First-principles data

Formula  Space group  System  Functional  Calculated band gap [eV]  experimental value
trigonal Cd₂Hg₃ZnS₆  P3m1  -  HSE06  1.15  -
Rb5AuO2Se  P4/mmm  -  DD-PBE0  3.52  -
tetragonal ScHfRuIn  P4mm  -  WC  0.00  -
hexagonal InAlS₃  P6₃/mmc  -  HSE06@PBE  2.16  -
rhombohedral Na₂HgMnCl₆  R3  spins ferromagnetic  SCAN  1.55  -
SbGa3Se4Te2  Cm  +1.6% uniaxial strain along [100], other dimensions held  GW (G₀W₀@PBEsol)  1.36  -
trigonal In₄Ga₂Te₃Se₃  P3m1  -1.2% biaxial strain in the (0001) plane  HSE06+D3  1.27  -
hexagonal BaSrO₂  P6̄m2  -1% uniaxial strain along [11-20]  AM05  2.65  -
cubic Ba₂MgMoO₆  Fm3̄m  -  LAK  2.70  band gap 2.7 eV (powder, diffuse reflectance)
Zr2MnCd  P4/mmm  at 7.5 GPa  AM05  0.00  -
Cu2CdSnTe4  I-42m  +2.4% biaxial strain in the (110) plane, other dimensions held  HSE06  0.47  -
hexagonal MnCo₃  P6̄m2  on the lattice of WCo3  rVV10  0.00  -
tetragonal TiNiAl₂  P4/mmm  -  HSE06  0.00  -
Hf2Fe6B  Fm-3m  -  r²SCAN  0.00  -
monoclinic Li₃MgRu₄Zn₄  Cm  -  HSE06  0.00  -
tetragonal Zn₂Cd₂SSe₃  P4̄2₁m  on the lattice of Mg2Zn2SSe3  HSE06  2.17  -
rhombohedral In₆WO₁₂  R3̄  on the lattice of Tl6WO12  GW (G₀W₀@HSE06)  2.63  -
cubic NaSr₄Ta₃O₁₂  Im3̄m  -  r²SCAN  3.55  -
orthorhombic Ta₂RuCo₃Ni₂  Cmmm  -  HSE06  0.00  -
orthorhombic Ti₂Ag  Cmmm  -  optB86b-vdW  0.00  -
SiGeO4  Cmmm  -  PBE0  5.55  -
tetragonal XeF₄ (xenon(IV) fluoride)  I4/m  +4.5% shear strain between [001] and [110]  r²SCAN+D3(BJ)  3.81  -
tetragonal V₇Ru  I4/mmm  -1.5% uniaxial strain along [001]  r²SCAN+rVV10  0.00  -
TaNb2VN4  Pmm2  -  LDA  0.00  -
orthorhombic CaPb₂Te₃  Immm  +0.5% uniaxial strain along [010]  HSE06  1.60  -
triclinic Li₂Al₂SeS₃  P1  -  SOGGA11-X  6.27  -
orthorhombic Ge₄SiC₃  Pmm2  -  TPSS  0.20  -
Co4PtPd2Ni3  P4mm  at 15 GPa  v2-sregTM  0.00  -
rhombohedral Cu₆Sn  R3̄m  -  HISS+SOC  0.00  -
PNO2F6  C2/m  -  mTASK  4.67  -
monoclinic CaSnBr₄  C2/m  -  vdW-DF-cx  2.54  -
tetragonal Cu₂ZnGeTe₄  I4̄  +1.5% uniaxial strain along [001], other dimensions held  HSE06  0.53  -